Calculated properties

HSE06@PBE gives trigonal CsKHfF6 [P3m1] ((0001) biaxial strain, ε = +1.2%) a calculated energy gap of 9.5 eV.
r2SCAN predicts that trigonal CdZn3SeTe3 [P3m1] has a calculated energy gap of 0.7 eV.
HSE06@PBE predicts that CaAgPO4 [Cmcm] has a calculated energy gap of 3.7 eV.
PBE+D3(BJ) gives monoclinic Sn2SiGe7C10 [C2] (under +2.25% shear between [100] and [001]) a calculated energy gap of 1.3 eV.
In the lab, unstrained Ba2YTaO6 (Fm-3m) shows a band gap of 4.6 eV (powder, diffuse reflectance). HSE06@PBE predicts that double perovskite Ba2YTaO6 [Fm-3m] (under uniaxial strain of +2% in the [110] direction, other dimensions fixed) has a calculated energy gap of 5.1 eV.
LDA gives tetragonal ThPt2Ge2 [P4/nmm] a calculated energy gap of 0.0 eV.
As measured, unstrained SnO2 (tetragonal, P42/mnm) has a band gap of 3.54 eV (300 K). PBE gives tetragonal SnO2 [P4_2/mnm] (using the RuO2 cell parameters) a calculated energy gap of 2.6 eV.
In the lab, unstrained Al2O3 (θ, C2/m) shows a band gap of 7.4 eV. HSE06@PBE gives theta-Al2O3 [C2/m] (+3% shear strain between [010] and [100]) a calculated energy gap of 6.6 eV.
PBEsol gives rhombohedral Mg6ZnS7 [R-3m] a calculated energy gap of 1.8 eV.
PBEsol predicts that PtIr3GeSi3 [Pm] has a calculated energy gap of 0.0 eV.
In the lab, BiOCl (tetragonal, P4/nmm) at ambient pressure shows a band gap of 3.44 eV (powder, UV-vis diffuse reflectance). HSE06@PBE gives bismoclite (BiOCl) (under 4 GPa pressure) (remark: doubtful: the step to a band edge, which was taken from another method's bands, may not hold here) a calculated energy gap of 3.7 eV.
PBEsol0 gives BiSb3SeTe5 [R3m] a calculated energy gap of 0.7 eV.